Simulation summary

WC run on Pt7Ni (space group Fm-3m), +2% biaxial strain in the (001) plane finished: density of states within about 0.2 eV of the Fermi level = 1.737 states/eV per atom, spin polarisation near the Fermi level = -26.27 %, largest spin moment on one atom = 0.948 μB
r2SCAN meta-GGA run on Cd2SnSiSb4 (space group I-4) (remark: doubtful: the gap is so narrow that the bands may be inverted) finished: electron effective mass = 0.02 electron masses
GGA-PBEsol run on orthorhombic Hf2VSi2Ge (space group Cmmm, #65) (remark: without LO-TO splitting) finished: highest zone-center phonon = 358 cm⁻¹
GGA-PBEsol run on trigonal Zr2NbVN4 (space group P3m1, #156) (remark: doubtful: the average over energy may be far from the value at the Fermi level itself, and can even change the other way) finished: density of states within about 0.2 eV of the Fermi level = 0.422 states/eV per atom
HSE06 hybrid DFT run on rhombohedral InGa3P3Sb (space group R3m, #160) finished: volume = 23.7 Å³ per atom
HSE06 hybrid DFT run on antifluorite Sr2Si, -1.6% biaxial strain in the (001) plane finished: computed band gap = 0.65 eV
r2SCAN meta-GGA run on monoclinic Ag2CdSnSeSTe2 (space group Cm, #8) finished: lowest optical phonon at the zone centre (negative if imaginary) = 25.01 cm⁻¹
HISS run on cubic NbCd3 (space group Pm-3m, #221), on the lattice of NbIr3 finished: computed band gap = 0.00 eV
GGA-PBEsol run on tetragonal Ba4Hf3O10 (space group I4/mmm, #139), at 2 GPa finished: volume = 15.0 Å³ per atom
r2SCAN meta-GGA run on Cu2SiS3 (space group Cmc21), -2% biaxial strain in the (001) plane finished: computed band gap = 1.41 eV; vs experiment: unstrained Cu2SiS3 (Cc): band gap 2.56 eV (powder)
MACE-MPA-0 (machine-learned potential) run on Sc2IrAg (space group P4/mmm) finished: volume = 18.5 Å³ per atom
r2SCAN+SOC run on cubic HfAuCuZn (space group F-43m, #216) finished: density of states within about 0.2 eV of the Fermi level = 0.344 states/eV per atom, mean Fermi velocity = 5.992 10⁵ m/s
HSE12s run on hexagonal Ba2Zn2Sb2O (space group P63/mmc, #194) finished: computed band gap = 1.04 eV
r2SCAN-L run on trigonal Ni2Ga2Sn (space group P-3m1, #164), -3% biaxial strain in the (0001) plane finished: density of states within about 0.2 eV of the Fermi level = 0.267 states/eV per atom, energy relative to the unstrained cell = 19.59 meV/atom, mean in-plane stress, positive in tension = -6.081 GPa
WC run on orthorhombic Ti2Rh4SiGe (space group Cmmm, #65) finished: density of states within about 0.4 eV of the Fermi level = 0.542 states/eV per atom
HSE06+D3(BJ) run on V2TiMoS8 (space group Pmm2) finished: formation energy = -1.15 eV per atom